| Formula | Symmetry | System | Method | Remark | Result | experimental value |
|---|---|---|---|---|---|---|
| rhombohedral antimony(III) iodide | - | sheet, 3-layer stack | PET-OMat-S+D3(BJ) (machine-learned potential) | - | cleavage energy 0.22 J m⁻² | - |
| tetragonal ordered Hf1.5Ti0.5CN | P4mm | (110) surface, thickness t = 4.5 Å | PBE | - | average DOS within approximately ±0.2 eV of the Fermi level 0.357 states/eV per atom | - |
| CdI2-type MgI2 | P-3m1 | sheet, 2 layers | PBE+D3(BJ) | - | calculated minimum direct band gap 3.969 eV | - |
| monoclinic HfPtSe3Te | Pm | I_{Se} (site 1 of 3), 16.7% I substitution | r²SCAN+D3(BJ) | - | a-axis lattice constant 6.316 angstrom; b lattice parameter 3.808 angstrom; length of lattice vector c 6.325 angstrom; average of the 3 shortest interatomic distances from the doping site 2.847 angstrom; relative change in mean atomic volume 4.927 % | - |
| hexagonal ordered GaTe0.5Se0.5 | P6_3mc | - | HSE06@PBE | - | calculated bandgap 1.00 eV | GaTe0.5Se0.5 (alloy, monoclinic, C2/m): band gap 1.8 eV (nanostructure, photoluminescence) |
| tetragonal NiCuAl2 | P4/mmm | (110) surface, thickness t = 4.1 Å | LDA | - | work function Φ 4.85 eV | - |
| FeB-type hafnium monosilicide | - | (100) surface, thickness t = 13.8 Å | PW91 | doubtful: it includes the strain energy of another functional's geometry | surface energy per unit area 2.39 J m⁻² | - |
| 3R-molybdenum(IV) selenide | - | sheet, 2-layer stack | PBE+D3(BJ) | - | effective mass of electrons 0.68 m_e | - |